1. MgVH6 [#166]: GAM (remark: doubtful: it includes the strain energy of another functional's geometry) formation energy 0.61 eV per atom
2. Hf6Zn4CdSi [#65]: DFT-PBEsol formation energy -0.23 eV per atom
3. Hf4FeCu3 [#47]: MACE-MPA-0 (machine-learned potential) volume 16.5 Å³ per atom
4. BaPbHfNbO6 [#131]: MACE-MPA-0 (machine-learned potential) highest zone-centre vibration of the computed cell 678.2 cm⁻¹, energy relative to the F-43m order -0.434 meV/atom
5. CsAgAu2Se2 [#12]: DFT-r2SCAN formation energy -0.55 eV per atom
6. Ga4AlBN4Sb2 [#8]: HSEsol theoretical band gap 0.00 eV
7. Y5NiSe4 [#87]: DFT-HSE06 density of states within about 0.2 eV of the Fermi level 0.537 states/eV per atom, elastic constant C11 -774.8 GPa, elastic constant C12 960.8 GPa, elastic constant C13 27.46 GPa, elastic constant C33 178.2 GPa, elastic constant C44 33.61 GPa
8. hexagonal lanthanum oxysulfide [#164]: DFT-r2SCAN (remark: without LO-TO splitting) highest zone-center phonon 408 cm⁻¹
9. KCu2AsO4 [#23]: rMS-RPBEl (remark: doubtful: it relaxed to a cell whose proportions differ from the given one's by over 8%) formation energy -0.91 eV per atom
10. cubic perovskite SnTiO3, initialized in Pm-3m symmetry: AM05 (remark: doubtful: it includes the strain energy of another functional's geometry) energy relative to the P4mm structure 88.44 meV/atom
11. SrMnP [#129]: DFT (LDA) density of states within about 0.2 eV of the Fermi level 0.788 states/eV per atom, spin polarisation near the Fermi level -43.73 %, largest spin moment on one atom 1.293 μB, magnetocrystalline anisotropy (positive for an easy axis) 0.092 meV/atom, magnetocrystalline anisotropy per volume (positive for an easy axis) 0.712 MJ/m³, orbital moment of the most magnetic element 0.026 μB
12. In2Se5 [#9]: r²SCAN+D3(BJ) lattice constant a 4.096 Å, lattice constant b 15.54 Å, lattice constant c 12.26 Å, density 5.328 g/cm³, mean distance to the nearest neighbour 2.498 Å, β of the conventional cell 93.85 °
13. Ti6IrS2 [P-62m]: PET-OMat-S (machine-learned potential) (remark: without LO-TO splitting) highest zone-center phonon 334 cm⁻¹
14. ordered AuTe0.5S0.5 [#36]: optPBE-vdW (remark: doubtful: it relaxed to a cell whose proportions differ from the given one's by over 8%) density of states within about 0.2 eV of the Fermi level 0.196 states/eV per atom
15. LaNd2SnO [#123]: DFT-HSE06 volume 24.7 Å³ per atom
16. MnFeCo3PtNi2 [P2/m], +2.4% biaxial strain in the (001) plane: PBEsol+DMFT theoretical band gap 0.00 eV
17. YCrPd6 [P4/mmm]: DFT (LDA) (remark: not the ground state) orbital moment of the most magnetic element 0.016 μB, Poisson's ratio (Hill average) 0.332, longitudinal speed of sound in a polycrystal 5.020 km/s, transverse speed of sound in a polycrystal 2.519 km/s, elastic Debye temperature 341.5 K
18. Cu2SO3 [#14], under biaxial strain of +0.8% in the (010) plane: DFT-HSE06 onset of strong absorption (10 per μm) 3.744 eV, reflectance at 589 nm 13.53 %, refractive index at 589 nm 2.164, extinction coefficient at 589 nm 0.000, refractive index at 193 nm 1.947, extinction coefficient at 193 nm 0.913
19. In5HfN6 [C2/m]: DFT-r2SCAN mean distance from the In site to its 6 nearest neighbours 2.370 Å
20. MgSn3S4 [#166], fixed MgPb3S4 cell: DFT-PBEsol theoretical band gap 0.00 eV
21. Ba2MnS3 [#62]: DFT-r2SCAN (remark: not the ground state) hole mass (harmonic mean over directions) 0.786 m_e, largest spin moment on one atom 4.096 μB; vs experimental value: ordered moment 3.38 μB (orthorhombic Pnma, single crystal, for Mn, 4 K, single-crystal neutron diffraction)
22. Fe2P [I4/mcm]: DFT-r2SCAN density of states within about 0.4 eV of the Fermi level 0.669 states/eV per atom, spin polarisation near the Fermi level -33.96 %, largest spin moment on one atom 1.743 μB; vs experimental value: Fe2P (P-62m): ordered moment 2.2 μB (for Fe, the largest, at the site with five P neighbours, by neutron diffraction)
23. indium monosulfide [#58], uniaxial strain ε = +1% along [001]: PBEsol+D3(BJ) theoretical band gap 1.66 eV; vs experimental value: unstrained InS (Pnnm): band gap 1.9 eV (single crystal, 300 K, optical measurements)
24. Ag2SiTe3 [#8]: DFT-r2SCAN density of states within about 0.4 eV of the Fermi level 0.358 states/eV per atom
25. Ag2SbGaTe4 [#5]: PET-OMat-S (machine-learned potential) shear modulus (Hill average) 6.04 GPa, Young's modulus (Hill average) 17.17 GPa, Poisson's ratio (Hill average) 0.422, longitudinal speed of sound in a polycrystal 2.861 km/s, transverse speed of sound in a polycrystal 1.052 km/s, elastic Debye temperature 108.8 K
26. C7H6FN3O4S2 [#1], under biaxial strain of +1.2% in the (001) plane: r²SCAN+D3(BJ) energy relative to the unstrained cell 0.154 meV/atom, mean in-plane stress, positive in tension 0.309 GPa
27. CdCrSi4O10 [P4/ncc]: DFT-PBEsol shear modulus (Hill average) 28.07 GPa, Young's modulus (Hill average) 77.92 GPa, elastic constant C11 216.4 GPa, elastic constant C12 105.8 GPa, elastic constant C13 74.40 GPa, elastic constant C33 140.2 GPa
28. Cu2PbSe2Te [Imm2], on the lattice of Cu2GeSe2Te: DFT-HSE06 density of states within about 0.2 eV of the Fermi level 0.144 states/eV per atom
29. La2GaTe [#63]: DFT-HSE06 theoretical band gap 0.00 eV
30. ordered MgSn0.5Si0.5N2 [#121]: DD-PBE0 theoretical band gap 2.94 eV
31. NaAu3ZrSe2S2 [#35]: TASK hole mass (harmonic mean over directions) 0.554 m_e, median energy of the optical transitions 4.920 eV
32. chalcopyrite-type zinc tin antimonide, uniaxial strain ε = +3% along [100]: DFT-r2SCAN energy relative to the unstrained cell 4.355 meV/atom, uniaxial stress, positive in tension 1.514 GPa